DFT results

HSE06 hybrid DFT predicts that Fe2AlSi in P4/mmm (-3.6% biaxial strain in the (100) plane) has a lowest zone-center optical phonon frequency (negative if imaginary) of 222.1 1/cm. PET-OMat-S (machine-learned potential) gives Hg2GeSiAs4 in I-4 (+2% uniaxial strain along [001]) (remark: without LO-TO splitting) a highest optical phonon frequency at Γ of 340 1/cm. r2SCAN meta-GGA gives CdInAlSe3Te in P1 a formation enthalpy of -0.77 eV/atom. DFT (PBEsol) predicts that cotunnite-type ZrO2 in Pnma has a volume per atom of 9.9 Å^3/atom. Experiment gives ZrO2 (P21/c) a volume of 11.70 Å³/atom (diffraction). PET-OMat-S (machine-learned potential) predicts that CdAl4As4Se in R3m has a lowest zone-center optical phonon frequency (negative if imaginary) of 36.12 1/cm, an orientation-averaged phonon thermal conductivity at 300 K of 13.34 W/(m K), a phonon thermal conductivity perpendicular to the c-axis at 300 K of 17.58 W/(m K), a c-axis phonon thermal conductivity κ_ph at T = 300 K of 4.850 W/(m K) and a lattice thermal conductivity (κ_xx + κ_yy + κ_zz)/3 at 300 K with one isotope per element of 13.44 W/(m K). SCAN+rVV10 predicts that RbIn2TlSe4 in P-6m2 has a theoretical bandgap energy of 0.99 eV. r2SCAN meta-GGA predicts that Mg3VO4 in P2/c (-3.6% biaxial strain in the (100) plane, other dimensions held) (remark: without LO-TO splitting) has a highest optical phonon frequency at Γ of 649 1/cm. DFT (PBEsol) predicts that Ba3Mg2Cu2P4 in P-3m1 has a formation enthalpy of -0.85 eV/atom. N12 predicts that YZnSi in I4_1md (on the lattice of LaZnSi) has a density of states N(E) averaged over approximately E_F ± 0.2 eV of 0.437 states/eV per atom. rev-vdW-DF2 predicts that ReNiPdSe6 in P312 has a density of states N(E) averaged over approximately E_F ± 0.2 eV of 0.796 states/eV per atom. MACE-MPA-0 (machine-learned potential) predicts that CdSe in P4_2/mnm (+2.4% shear strain between [110] and [001]) has a strain-induced change in total energy of 0.623 meV atom⁻¹ and a shear stress component of 0.264 GPa. DFT (PBEsol) gives GeSi5C2 in Pmm2 (+2.4% uniaxial strain along [100]) (remark: without LO-TO splitting) a highest optical phonon frequency at Γ of 644 1/cm. r2SCAN meta-GGA predicts that Co2NiCu3Sn6 in R-3 (at 8 GPa) has a (V − V_0)/V_0 of -6.068 %. vdW-DF3-opt1 predicts that Ga4BAs5 in I-4 has a formation enthalpy of -0.24 eV/atom. PET-OMAD-S (machine-learned potential) gives HgWN2 in P6_3/mmc (remark: without LO-TO splitting) a highest optical phonon frequency at Γ of 646 1/cm. SevenNet-l3i5 (machine-learned potential) predicts that Sr2ZnO2Cl2 in I4/mmm has a volume per atom of 18.6 Å^3/atom. HSE06 hybrid DFT gives RbKLiRhH6 in P3m1 a theoretical bandgap energy of 4.58 eV. WC gives RbMg4Sb3 in P4/mmm (at 4 GPa) a volume per atom of 27.3 Å^3/atom. DFT-LDA predicts that In2AlGaTe4 in I-42m (remark: doubtful: it includes the strain energy of another functional's geometry) has a formation enthalpy of -0.27 eV/atom. SCAN predicts that LaPd4Ag2 in I4/mmm has a density of states N(E) averaged over approximately E_F ± 0.2 eV of 0.398 states/eV per atom. DFT-LDA gives In5PAs4 in I-4m2 (+2.4% biaxial strain in the (001) plane) a theoretical bandgap energy of 0.00 eV. BLYP+U predicts that TiO2-II has an average ε_∞ of 6.518 and a long-wavelength index of refraction (isotropic average) of 2.553. In experiments on TiO2 (P42/mnm), the electronic permittivity is 6.34 (average over crystal directions). In experiments on TiO2 (phase not stated), the refractive index is 2.6 (at 1060 nm, 298 K). PBEsol+DMFT gives rock salt TiC (+0.5% uniaxial strain along [110]) a largest long-lived d-shell local moment in the paramagnetic state of 0.000 μB, a maximum equal-time d-shell moment of 1.484 μB and a quasiparticle mass renormalization of 1.038. TM predicts that LaWO4 in Cmmm has a volume per atom of 14.5 Å^3/atom. PET-OMAD-S (machine-learned potential) gives Al3NP2 in P6_3mc (at 7.5 GPa) a volume per atom of 15.8 Å^3/atom. HISS gives LiGaSe2 in I-42d a theoretical bandgap energy of 3.70 eV. In the lab, it shows a band gap of 3.4 eV (powder, optical band gap). r2SCAN meta-GGA predicts that NaAg3ZrSe4 in P-43m (-2% biaxial strain in the (111) plane) has a static dielectric constant κ of 6.9. HISS gives TaNiCuSi2 in I-4m2 a lowest zone-center optical phonon frequency (negative if imaginary) of 149.7 1/cm. HSE06 hybrid DFT gives CsBiSeTe in R3m a volume per atom of 37.5 Å^3/atom. r2SCAN meta-GGA predicts that KAuH2 in R-3m has a volume per atom of 21.5 Å^3/atom. DFT-LDA predicts that HfPdNiAl in F-43m has a density of states N(E) averaged over approximately E_F ± 0.2 eV of 0.644 states/eV per atom and a Fermi-surface average of v_F of 4.196 10⁵ m/s. HSE06 hybrid DFT gives YRhGe3 in I4mm an elastic constant C33 of 181.8 GPa, an elastic constant C44 of 41.09 GPa, a Poisson's ratio (Voigt–Reuss–Hill average) of 0.321, a longitudinal wave velocity of the polycrystalline aggregate of 4.879 km s⁻¹, a transverse acoustic velocity v_T in polycrystalline form of 2.506 km s⁻¹ and a Debye temperature from elastic constants of 314.6 K.